Compound & Space group & Method & K$_{0}$ [GPa] & measured \\
\hline
Bi$_{4}$FeS$_{7}$ & C2/m & DFT-r2SCAN & 38 & - \\
gallium antimonate & I4$_{1}$md & DFT-r2SCAN & 214 & - \\
Sc$_{3}$Cu$_{8}$Ag & P3m1 & DFT-r2SCAN & 123 & - \\
RuOsP$_{4}$ & P2/m & DFT-r2SCAN & 211 & - \\
Sn4As3 & R-3m & r2SCAN+rVV10 & 55 & - \\
silver(I) telluride & P-3m1 & r2SCAN+rVV10 & 40 & Ag2Te (monoclinic beta-Ag2Te, P21/c): bulk modulus = 66.48 GPa (powder, 300 K, high-pressure XRD) \\
neodymium iodate & P2$_{1}$/c & DFT-r2SCAN & 37 & - \\
Sc6NiRu5 & Immm & DFT-r2SCAN & 145 & - \\
UCo$_{2}$Ge$_{2}$ & C2/m & DFT-r2SCAN & 128 & - \\
Nb$_{2}$Ru$_{5}$GaB$_{2}$ & P4/mbm & DFT-r2SCAN & 278 & - \\
CaBi$_{2}$Te$_{4}$ & R-3m & r2SCAN+rVV10 & 31 & - \\
cobalt(II) pyrophosphate & P-1 & r2SCAN+U & 141 & - \\